AcBr2I in Cmcm, +3% uniaxial strain along [010] by vdW-DF-cx -> calculated lowest direct bandgap 2.914 eV
rhombohedral CdTiO<sub>3</sub> in R3c, with the lattice vectors of MgTiO<sub>3</sub> by SCAN0 -> calculated bandgap energy 5.16 eV; vs measured: unstrained CdTiO3 (Pnma): band gap 2.8 eV (powder, diffuse reflectance)
Mg4NiRh in Cmmm by PET-OMat-S (machine-learned potential) -> Voigt–Reuss–Hill shear modulus 36.93 GPa, modulus of elasticity (Hill average) 92.45 GPa, ν<sub>H</sub> 0.252, longitudinal wave speed c<sub>L</sub> in a polycrystal 5.136 km s⁻¹, transverse sound velocity v<sub>t</sub> of the polycrystalline aggregate 2.959 km s⁻¹, Debye temperature from elastic constants 380.6 K
W5MoN6 in P-62m by optB88-vdW -> DOS near E<sub>F</sub> (about ±0.4 eV) 0.549 states/eV per atom
In2SnS in I-42d, +2.25% uniaxial strain along [110] by PBEsol+D3 -> energy relative to the unstrained structure 1.903 meV per atom, uniaxial stress (+ tensile, − compressive) 1.039 GPa
trigonal Lu<sub>2</sub>Se<sub>3</sub> in P-3m1 by DFT (PBEsol) -> low-frequency dielectric constant 14.3
MgTiZnGa in Pmmm by hybrid DFT (HSE06) -> DOS near E<sub>F</sub> (about ±0.2 eV) 0.338 states/eV per atom, average electron speed at the Fermi level 5.624 10⁵ m/s, Voigt–Reuss–Hill shear modulus 62.80 GPa, modulus of elasticity (Hill average) 153.2 GPa, ν<sub>H</sub> 0.220, longitudinal wave speed c<sub>L</sub> in a polycrystal 5.734 km s⁻¹
monoclinic KRbAuBr<sub>3</sub>I in Pm by DFT-LDA (remark: doubtful: it includes the strain energy of another functional's geometry) -> formation energy from the elements -1.26 eV/atom
Sc2SnS in R-3m by PET-OMAD-S (machine-learned potential) -> formation energy from the elements -1.37 eV/atom
LiNbO3-type ZnGeO3 in R3c, +3.6% shear strain between [1-100] and [11-20] by hybrid DFT (HSE06) -> calculated lowest direct bandgap 3.633 eV
wurtzite AlN in P63mc, +0.5% uniaxial strain along [0001] by PET-OMat-S (machine-learned potential) (remark: without LO-TO splitting) -> highest phonon wavenumber at q = 0 (without LO–TO splitting) 704 cm-1; vs measured: AlN (F-43m): highest zone-centre phonon 646 cm⁻¹ (film, infrared spectroscopic ellipsometry)
Bi2Sb4O8S in P-1 by hybrid DFT (HSE06) -> calculated bandgap energy 2.38 eV
Al5P4As in I-4m2, at 1 GPa by GFN1-xTB (tight binding) -> V/N 21.2 A^3/atom
cubic CaIn<sub>2</sub>O<sub>4</sub> in Fd-3m, ε<sub>biax</sub> = -2.4% in the (001) plane by WC -> calculated bandgap energy 2.06 eV; vs measured: unstrained CaIn2O4 (Pnma): band gap 3.2 eV (powder, approximate, RuO2-loaded photocatalyst)
CsRbLi2S2 in P4mm by PBE0 -> V/N 25.0 A^3/atom
MnAl2 in P4/mmm, on the lattice of MnGa2 by hybrid DFT (HSE06) -> net spin moment 1.05 μB/atom
rhombohedral K<sub>4</sub>SSe in R-3m by PET-OMAD-S+D3(BJ) (machine-learned potential) -> elastic tensor component C<sub>44</sub> 10.32 GPa, ν<sub>H</sub> 0.304, longitudinal wave speed c<sub>L</sub> in a polycrystal 3.906 km s⁻¹, transverse sound velocity v<sub>t</sub> of the polycrystalline aggregate 2.072 km s⁻¹, Debye temperature from elastic constants 215.5 K
tetragonal Au<sub>3</sub>Hg<sub>2</sub>In<sub>3</sub>Te<sub>8</sub> in P-4 by SevenNet-l3i5 (machine-learned potential) -> V/N 35.3 A^3/atom
rocksalt MgO, shear strain of +3% between the [001] and [110] directions by M11-L -> calculated bandgap energy 5.52 eV; vs measured: unstrained MgO (rock-salt, Fm-3m): band gap 7.8 eV (approximate)
tetragonal Ti<sub>2</sub>NbBi in P4/mmm by DFT (PBEsol) -> formation energy from the elements -0.19 eV/atom
cubic TiIrRhCd in F-43m by r²SCAN+SOC -> DOS near E<sub>F</sub> (about ±0.2 eV) 0.230 states/eV per atom, average electron speed at the Fermi level 3.725 10⁵ m/s
orthorhombic Ti<sub>2</sub>NbAl<sub>5</sub> in Pmmm by MACE-MPA-0 (machine-learned potential) -> Voigt–Reuss–Hill shear modulus 72.12 GPa, modulus of elasticity (Hill average) 183.6 GPa, ν<sub>H</sub> 0.273, longitudinal wave speed c<sub>L</sub> in a polycrystal 7.435 km s⁻¹, transverse sound velocity v<sub>t</sub> of the polycrystalline aggregate 4.157 km s⁻¹, Debye temperature from elastic constants 545.7 K
triclinic AlClBr<sub>2</sub> in P1 by DFT-LDA (remark: doubtful: it includes the strain energy of another functional's geometry) -> formation energy from the elements -1.56 eV/atom
tetragonal AgCdAsO<sub>4</sub> in I-4 by DFT (PBEsol) -> harmonic mean of the directional hole effective masses 2.450 m_0, Voigt–Reuss–Hill shear modulus 8.72 GPa, modulus of elasticity (Hill average) 24.26 GPa, elastic tensor component C<sub>11</sub> 56.05 GPa, elastic tensor component C<sub>12</sub> 49.52 GPa
cubic HfRu<sub>3</sub>N<sub>4</sub> in Pm-3m by DFT-LDA -> net spin moment 0.16 μB/atom
tetragonal GdCuOSe in P4/nmm, [100] axis strained uniaxially by +1.5% by hybrid DFT (HSE06) -> V/N 17.0 A^3/atom
Cu2CdGeSe4 in I-42m, on the lattice of Cu2CdSnSe4 by HSE12 -> calculated lowest direct bandgap 1.033 eV; vs measured: unstrained Cu2CdGeSe4 (α, stannite type, I-42m): band gap 1.29 eV
orthorhombic Hf<sub>3</sub>TiIn in Imm2, +3% axial strain along [100] at fixed cross-section by DFT (PBEsol) -> DOS near E<sub>F</sub> (about ±0.2 eV) 1.016 states/eV per atom, energy relative to the unstrained structure 7.961 meV per atom, uniaxial stress (+ tensile, − compressive) 4.206 GPa
tetragonal Rb<sub>5</sub>KO<sub>2</sub>Te in P4/mmm by hybrid DFT (HSE06) -> lowest optical-branch frequency at the BZ center (negative for an imaginary mode) 42.13 cm-1
tetragonal LaZnN in P4<sub>2</sub>/mmc by rSCAN (remark: doubtful: it includes the strain energy of another functional's geometry) -> formation energy from the elements -0.67 eV/atom
monoclinic Cd<sub>3</sub>ZnHgSe<sub>3</sub>Te<sub>2</sub> in Cm by DFT (r2SCAN) -> formation energy from the elements -0.59 eV/atom
monoclinic Ti<sub>4</sub>CO in P2/m, with the lattice vectors of Zr<sub>4</sub>CO by HSEsol -> calculated bandgap energy 0.00 eV